In experiments on BiSCl (Pnma), the band gap is 1.89 eV (experimental value quoted from Springer Materials). DFT-r2SCAN predicts that demicheleite-(Cl) (BiSCl) [Pnma] has a least direct gap in r2SCAN, from whose bands the model starts of 2.20 eV. DFT-r2SCAN predicts that NaBaPtH5 [Imm2] has a volume of 14.8 Å³/atom. DFT-r2SCAN gives CsMoO2(AsO4) [Fddd, #70] a density of 4.41 g/cm³, an energy above competing phases of 3 meV/atom and a cohesive energy of 4.78 eV/atom. DFT (LDA) gives K2W4O13 (potassium tetratungstate) [P6, #168] an energy of formation of -2.49 eV/atom. RPBE predicts that Lu3In3SiF22 [Fm-3m, #225] (compare: mixture) has a volume in RPBE of 17.48 Å³ per atom and a formation energy in RPBE of -3.113 eV per atom. r2SCAN+rVV10 predicts that NiBi6Br [C2/m, #12] (no spin) has an energy of formation of -0.09 eV/atom. DFT-HSE06 predicts that NaLi4InO4 [C2/m] has a calculated least direct gap of 4.79 eV. r2SCAN+D4 predicts that GaAlF4 [P21/m, #11] has a net moment of 0.00 μB/atom. r2SCAN+rVV10 gives Ba(SeCN)2 [C2/c] (remark: without LO-TO splitting) a top optical phonon of 2091 cm-1. DFT-r2SCAN predicts that LiBaCoH6 [Cm, #8] has a volume of 11.9 Å³/atom. DFT-PBEsol gives Mg3Pd3SnSb2 [I-4m2, #119] a density of 6.78 g/cm³ and a states at Fermi level of 0.41 per eV per atom. DFT-r2SCAN gives LaY2Ge [Cmcm, #63] a net moment of 0.57 μB/atom. r2SCAN+rVV10 gives Hf3Cl10 [P-1, #2] a density of 4.03 g/cm³, an energy above competing phases of 31 meV/atom and a cohesive energy of 4.62 eV/atom. DFT-r2SCAN predicts that RbLi2Au3Bi2 [R-3m, #166] has a net moment of 0.00 μB/atom. r2SCAN+rVV10 predicts that Ta4CoSi [P4/mcc, #124] has a density of 14.32 g/cm³, an energy above competing phases of 24 meV/atom, a cohesive energy of 7.61 eV/atom and a states at Fermi level of 0.71 per eV per atom. GW (G0W0 from r2SCAN) predicts that PtSc6Br10 [P-1] (start: r²SCAN) has a calculated band gap of 1.48 eV. As measured, SnSe (Pnma) has a smallest direct gap of 1.05 eV (orthorhombic layered Pmcn, 300 K, polarised white-light reflection/transmission). DFT-HSE06 gives α-tin(II) selenide a calculated least direct gap of 1.10 eV. r2SCAN+rVV10 predicts that LaBr (lanthanum monobromide) [R-3m, #166] has a density of 6.43 g/cm³, a cohesive energy of 4.41 eV/atom and a states at Fermi level of 0.509 per eV per atom. DFT-PBE predicts that Na3Be4As4 [P-6m2, #187] (wavelength: 1550, thickness: 10) has a yellowness b* of -8, a chroma C* of 11, a share of sunlight that a flat surface absorbs of 68 %, a transmittance of daylight through a film 10 nm thick of 64 %, a width of the hyperbolic range of photon energy of 0.00 eV and a contrast of the reflectance between polarisations at 1550 nm of 5 points. r2SCAN+rVV10 gives PbGe4SiTe6 [P3m1, #156] a calculated least direct gap of 0.75 eV. When ZrO2 (monoclinic, P21/c) is measured, the cohesive energy is 7.562 eV per atom (0 K). When ZrO2 (phase not stated) is measured, the density is 6.1 g/cm³ (structural zirconia ceramic). r2SCAN+rVV10 gives rutile-type ZrO2 [P42/mnm] a density of 5.33 g/cm³, an energy above competing phases of 74 meV/atom and a cohesive energy of 7.62 eV/atom. DFT-r2SCAN predicts that BaCrS2 [P4/nmm] (remark: the magnetic order is undecided) has a net moment of 0.00 μB/atom. DFT-r2SCAN predicts that Ca2AuPBr2 [P63/mmc, #194] has a volume of 27.5 Å³/atom. DFT-r2SCAN predicts that Y3PaC2H4 [P-3m1, #164] has a net moment of 0.00 μB/atom. DFT-PBEsol gives SrPoF6 [R-3, #148] (window: 120 400) a highest vibration at Γ, without the longitudinal shift of 506 cm⁻¹. Experiment gives CaCO3 (calcite, R-3c) a density of 2.71 g/cm³ (at STP). DFT-PBEsol predicts that CaCO3 [R32] has a density of 2.70 g/cm³. PBE0 predicts that trigonal hafnium molybdate [P-3m1, #164] has a volume of 17.6 Å³/atom. DFT-r2SCAN predicts that Cu2MgHfSe4 [P-3m1, #164] has an energy of formation of -0.93 eV/atom. DFT-r2SCAN gives Sr2ZnSiC6 [P-6m2, #187] a net moment of 0.00 μB/atom. DFT-r2SCAN gives WI2F6 [C2/m] a plasmonic quality −ε1/ε2 at 633 nm of 0.00, a reflectance at 633 nm of 22 % and a contrast of the reflectance between polarisations at 633 nm of 44 points. r2SCAN+rVV10 gives LiCeNH2 [Cmcm] an energy of formation of -0.85 eV/atom. DD-RSH-CAM with spin-orbit coupling gives Mg2SnCl6 [P-31m, #162] a calculated band gap of 5.26 eV.